According to r2SCAN+rVV10, 3R-ScAgO₂ has a theoretical minimum vertical gap between the valence and conduction bands of 3.20 eV.
According to HSE06+D3, Tl3SbTeS2 [P212121] has a theoretical minimum vertical gap between the valence and conduction bands of 1.51 eV, a mass per unit volume of 7.68 g cm⁻³ and an energy above the lowest-energy combination of other phases of 34 meV atom⁻¹.
At the DFT-r2SCAN level, InCdAgS₃ [P2₁] shows a theoretical minimum vertical gap between the valence and conduction bands of 1.09 eV.
According to DFT-HSE06, NaAs₄O₆I [P6/mmm] has a theoretical minimum vertical gap between the valence and conduction bands of 4.16 eV.
At the DFT-HSE06 level, Ac₂ZnO₄ [Cmce] shows a theoretical minimum vertical gap between the valence and conduction bands of 2.75 eV.
At the DFT-HSE06 level, AcOF [F4̄3m] shows a theoretical minimum vertical gap between the valence and conduction bands of 6.49 eV.
According to r2SCAN+rVV10, Th₃AsO₅ [C2/m] has a theoretical minimum vertical gap between the valence and conduction bands of 1.24 eV.
At the DFT-HSE06 level, Cd3BeTe4 [I-42m] shows a theoretical minimum vertical gap between the valence and conduction bands of 2.00 eV.
According to DFT-HSE06, Au₃Ag₂S₅ [C2/m] has a theoretical minimum vertical gap between the valence and conduction bands of 1.07 eV and a theoretical SOC-corrected band gap of 1.05 eV.
According to DFT-r2SCAN, melilite-type ZnCa₂Ge₂O₇ has a theoretical minimum vertical gap between the valence and conduction bands of 3.68 eV.
According to DFT-HSE06, ZnRaOSe [Cmcm] has a theoretical minimum vertical gap between the valence and conduction bands of 2.68 eV.
At the DFT-HSE06 level, TaAg₃S₄ [P4̄3m] shows a theoretical minimum vertical gap between the valence and conduction bands of 3.30 eV.
At the DFT-HSE06 level, NpLiO₄ [Cmmm] shows a theoretical minimum vertical gap between the valence and conduction bands of 2.67 eV.
At the DFT-r2SCAN level, BaLi₂O₂ [C2/m] shows a theoretical minimum vertical gap between the valence and conduction bands of 4.24 eV.
According to DFT-r2SCAN, CsSrHfF7 [Imma] (no spin) has a theoretical minimum vertical gap between the valence and conduction bands of 5.57 eV.
According to DFT-HSE06, GaRbO₂ [I4̄2d] has a theoretical minimum vertical gap between the valence and conduction bands of 4.89 eV.
According to DFT-HSE06, K2NaScBr6 [R3] has a theoretical minimum vertical gap between the valence and conduction bands of 4.75 eV.
According to HSE06+D3, Al₂MgSe₄ [R3̄m] has a theoretical minimum vertical gap between the valence and conduction bands of 2.26 eV, a mass per unit volume of 4.08 g cm⁻³ and an energy above the lowest-energy combination of other phases of 43 meV atom⁻¹.
According to DFT-HSE06, TlGePS [Pmn21] has a theoretical minimum vertical gap between the valence and conduction bands of 1.47 eV.
At the DFT-HSE06 level, defect chalcopyrite Ga₂HgTe₄ shows a theoretical minimum vertical gap between the valence and conduction bands of 1.53 eV.
According to DFT-HSE06, WAlGaO₆ [P4₂nm] has a theoretical minimum vertical gap between the valence and conduction bands of 2.90 eV.
At the DFT-HSE06 level, Cu₃K₃Sb₂ [R3̄m] shows a theoretical minimum vertical gap between the valence and conduction bands of 1.82 eV.
According to DFT-HSE06, Cu₂SrO₂ [I4₁/amd] has a theoretical minimum vertical gap between the valence and conduction bands of 3.19 eV. In experiments on it, the optical gap is 3.34 eV (at an unstated temperature, by spectroscopic ellipsometry, on a polycrystal).
At the r2SCAN+rVV10 level, InCuTl₂Cl₆ [R3] shows a theoretical minimum vertical gap between the valence and conduction bands of 1.91 eV.